Simulation summary

* YGa(BO3)2 in R-3: r²SCAN mean atomic volume 10.1 Å^3/atom
* MgAl2Si2 in P-3m1: r²SCAN mean atomic volume 19.0 Å^3/atom
* ZnSn2Br6 in Cm: r²SCAN mean atomic volume 36.1 Å^3/atom
* eta-MgZn2: r²SCAN mean atomic volume 15.9 Å^3/atom; vs experiment: volume 16.23 Å³/atom (diffraction)